First-principles data

formula	symmetry	case	method	result	experiment
Cu2NaKSe2	#164	-	PET-OMAD-S+D3(BJ) (machine-learned potential)	highest Gamma-point phonon wavenumber of the calculated cell 240.6 1/cm	-
B2NP	#26	-	LDA	calculated VBM–CBM gap 0.64 eV	-
Ni2PtSi4	#166	at 9 GPa	PBEsol	lowest optical phonon frequency at Γ (imaginary shown as negative) 83.14 1/cm	-
Cd2KCsSPo2	#8	-	r²SCANh	calculated minimum direct band gap 1.887 eV	-
MoTa8W3	#71	-	HISS	volume per atom 17.1 Å³/atom	-
monoclinic GaTe	-	-	rVV10	volume per atom 31.4 Å³/atom	volume 29.94 Å³/atom (diffraction)
Hg6ZnS2Se5	R3m	+2.25% shear strain between [0001] and [1-100]	r2SCAN	strain energy 0.567 meV/atom; stress in shear 0.294 GPa	-
TaGe2	#70	-	r2SCAN	a-axis length 4.968 Å; b 8.812 Å; unit-cell parameter c 8.874 Å; crystallographic density Dx 11.15 g cm⁻³; mean nearest-neighbour distance 2.612 Å; shortest bond length from Ge to its first coordination sphere 2.585 Å	TaGe2 (CrSi2 type, P6222): density 11.28 g/cm³ (pycnometric)
cubic YbCsCl3	-	-	r2SCAN	lowest optical phonon frequency at Γ (imaginary shown as negative) 44.29 1/cm; Δn (ne − no) 0.000	-
AuSiP2	#115	-	PBEsol	lowest optical phonon frequency at Γ (imaginary shown as negative) 98.82 1/cm; basal-plane ρe-ph at room temperature 46.26 micro-ohm cm; c-axis ρe-ph at room temperature 87.53 micro-ohm cm; λ 0.611; electron MFP at room temperature 4.398 nm	-
MoZrTaP3	#146	-	PET-OMAD-S (machine-learned potential)	lowest optical phonon frequency at Γ (imaginary shown as negative) 154.0 1/cm	-
HfCo2Si2	#139	(100)-plane biaxial strain: +1.5%	TM	calculated VBM–CBM gap 0.00 eV	-